Simulation summary

| crystal | space group | system | theory | remark | highest zone-center phonon frequency [cm-1] | experiment |
|---|---|---|---|---|---|---|
| trigonal WHfSe₃Te | P3m1, No. 156 | - | r²SCAN+rVV10 | without LO-TO splitting | 286 | - |
| rhombohedral KCu₄P₃ (potassium copper phosphide) | R3̄m, No. 166 | - | r2SCAN | without LO-TO splitting | 339 | - |
| Cu2Bi2O2SSe | P4mm | -1.2% uniaxial strain along [001] | HSE06+D3(BJ) | without LO-TO splitting | 459 | - |
| tetragonal lead metatantalate | P4/mmm, No. 123 | +1.5% axial strain in the [001] direction | r2SCAN | without LO-TO splitting | 849 | - |
| tetragonal HgZnTe₂ (mercury zinc telluride) | I4̄2d, No. 122 | - | LDA | without LO-TO splitting | 193 | - |
| C | R-3m | +3.6% shear strain between [1-100] and [0001] | GFN1-xTB (tight binding) | doubtful: the k-mesh, or the interpolation on it, may be too coarse; without LO-TO splitting | 1516 | unstrained C (diamond, Fd-3m): highest zone-centre phonon 1332 cm⁻¹ (single crystal, T2g, Raman) |
| TaPd5 | Cmmm | - | MACE-MPA-0 (machine-learned potential) | without LO-TO splitting | 202 | - |
| rhombohedral CdGa₄P₄Se | R3m, No. 160 | - | r2SCAN | without LO-TO splitting | 375 | - |
| tetragonal Ga₄NAs₂Sb | I4̄2m, No. 121 | pressurized to 0.5 GPa | PBEsol | without LO-TO splitting | 527 | - |
| Cu3Au-type Mn₃Pt | - | - | PET-OMat-S (machine-learned potential) | doubtful: the cells may differ in a second way, such as a distortion that only some of them made, so their differences needn't come from the stated change; without LO-TO splitting | 229 | - |
| orthorhombic NiCoAl intermetallic | Cmcm, No. 63 | - | PET-OMat-S (machine-learned potential) | without LO-TO splitting | 351 | - |
| rhombohedral In₂CoNiSb₂ (indium cobalt nickel antimonide) | R3m, No. 160 | biaxially strained by +0.5% in the (101̄0) plane | PET-OMat-S (machine-learned potential) | without LO-TO splitting | 184 | - |
| cubic MgPt₆Zn intermetallic | Fm3̄m, No. 225 | - | PET-OMAD-S (machine-learned potential) | without LO-TO splitting | 287 | - |
| tetragonal CaFe₂Si₂ (calcium iron silicide) | I4/mmm, No. 139 | +2% axial strain in the [100] direction | PET-OMat-S (machine-learned potential) | without LO-TO splitting | 400 | - |
| cubic Sc₂RuAl intermetallic | Fm3̄m, No. 225 | - | r2SCAN | without LO-TO splitting | 326 | - |
| rhombohedral In₃Ga₂P₂Sb₃ | R3m, No. 160 | - | r2SCAN | without LO-TO splitting | 317 | - |
| SrCaPtCu | F-43m | on the lattice of SrCaPtAu | PET-MAD-S 1.6 (machine-learned potential) | without LO-TO splitting | 174 | - |
| tetragonal Cs₂SrF₄ (cesium strontium fluoride) | I4/mmm, No. 139 | - | r2SCAN | without LO-TO splitting | 372 | - |
| tetragonal AgAlSiO₄ | I4̄, No. 82 | - | MACE-MPA-0 (machine-learned potential) | without LO-TO splitting | 927 | - |
| cubic calcium metagermanate | Pm3̄m, No. 221 | cell parameters taken from CaSiO₃ | r2SCAN | without LO-TO splitting | 937 | - |
| α-PbO2-type titania | - | +5.4% shear, axes [001] and [100] | r²SCAN+D3(BJ)-ATM | without LO-TO splitting | 827 | unstrained TiO2 (rutile, P42/mnm): highest zone-centre phonon 826 cm⁻¹ (single crystal, B2g mode) |
| tetragonal ZrTiCo₂Cu₂In₂ | P4̄m2, No. 115 | (110) in-plane biaxial strain of +1.6%, no out-of-plane cell relaxation | PET-MAD-S 1.6 (machine-learned potential) | without LO-TO splitting | 219 | - |
| orthorhombic K₂Li₂SnTe₄ (potassium lithium tin telluride) | Fmm2, No. 42 | - | MACE-MPA-0+D3(BJ) (machine-learned potential) | without LO-TO splitting | 353 | - |
| rhombohedral mercuric selenide | R3m, No. 160 | - | r2SCAN | without LO-TO splitting | 175 | HgSe (F-43m): highest zone-centre phonon 132 cm⁻¹ (far-infrared reflectivity) |
| rhombohedral Lu₂N (lutetium nitride) | R3̄m, No. 166 | cell parameters taken from Y₂N | rVV10 | without LO-TO splitting | 322 | - |
| orthorhombic SrCd₂O₃ (strontium cadmium oxide) | Immm, No. 71 | cell parameters taken from SrZn₂O₃ | r2SCAN | without LO-TO splitting | 794 | - |
| orthorhombic V₂Al intermetallic | Cmcm, No. 63 | biaxially strained by +2% in the (010) plane | PBEsol | without LO-TO splitting | 385 | - |
| hexagonal Hf₂CrN (hafnium chromium nitride) | P6₃/mmc, No. 194 | - | PBEsol | not the ground state; without LO-TO splitting | 525 | - |
| SnPbSi2Se6 | P312 | - | LDA | without LO-TO splitting | 516 | - |
| tetragonal TiTaSb (titanium tantalum antimonide) | I4/mmm, No. 139 | +1.8% shear, axes [001] and [110] | r2SCAN | without LO-TO splitting | 246 | - |
| monoclinic K₂NaRhI₄Br₂ | C2/m, No. 12 | - | r2SCAN | without LO-TO splitting | 237 | - |
| monoclinic Rb₂LaBiS₄ (rubidium lanthanum bismuth sulfide) | P2/m, No. 10 | - | r²SCAN+D4 | without LO-TO splitting | 260 | - |